Calculated properties

Q: What does BEEF-vdW give for Cs2HgCl4 (space group #62)?
A: The calculated E_gap is 3.0 eV.

When CaO (Fm-3m) is measured, the band gap is 7.0 eV.
Q: What does HSE06 give for CaO (geometry: r2SCAN)?
A: The calculated E_gap is 5.3 eV.